DFT results

Q: What does r²SCAN+D4 give for C6H3F3 (space group C2/c) (remark: doubtful)?
A: The orientationally averaged effective hole mass (harmonic average) is 7.209 m_e.

Task: estimate the DFT-LDA result for Ba3SSe2 (space group P-3m1) (+2% isotropic strain within the (11-20) plane).
Answer: strain energy per atom 6.363 meV per atom and avg. in-plane stress (+ = tension) 1.596 GPa

Q: What does DFT (PBEsol) give for MgHgS2 (space group Cm) (+2% biaxial strain in the (001) plane)?
A: The strain energy per atom is 3.556 meV per atom and the avg. in-plane stress (+ = tension) is 1.206 GPa.

Task: estimate the DFT (PBEsol) result for Al5N3PAs (space group Imm2) (-0.5% isotropic strain within the (010) plane).
Answer: N(E) within ~0.2 eV of EF 0.045 states/eV per atom

Q: What does r2SCAN meta-GGA give for Nb2WReSe8 (space group Pmm2)?
A: The net magnetic moment μ is 0.14 μ_B/atom.

Q: What does DFT (PBEsol) give for Ir3Fe3Pd (space group Cmcm)?
A: The N(E) within ~0.4 eV of EF is 1.167 states/eV per atom and the largest on-site spin moment is 2.544 μ_B.

Q: What does OFR2 give for MoWPt4Si6 (space group Pm) (-1% isotropic strain within the (001) plane)?
A: The N(E) within ~0.4 eV of EF is 0.215 states/eV per atom.

Task: estimate the DFT (PBEsol) result for Li2AlGaSe4 (space group I-4).
Answer: transverse elastic wave velocity in the polycrystal 2.095 km/s and elastic Debye temperature θD 245.3 K

Task: estimate the r2SCAN meta-GGA result for HfGeN2O (space group I4mm).
Answer: formation energy -1.35 eV atom⁻¹

Task: estimate the MACE-MPA-0+D3(BJ) (machine-learned potential) result for C14H10Cl4FeO2S7 (space group P-1).
Answer: cell volume per atom 15.3 A^3/atom
Experimentally, it has a volume of 14.71 Å³/atom (296 K, diffraction).

Task: estimate the r2SCAN meta-GGA result for Na8SF6 (space group R-3) (remark: doubtful).
Answer: orientationally averaged effective hole mass (harmonic average) 6.629 m_e

Task: estimate the mBEEF result for Ti4CrN4 (space group I4/m).
Answer: N(E) within ~0.2 eV of EF 0.428 states/eV per atom, near-EF spin polarization -19.34 % and largest on-site spin moment 2.358 μ_B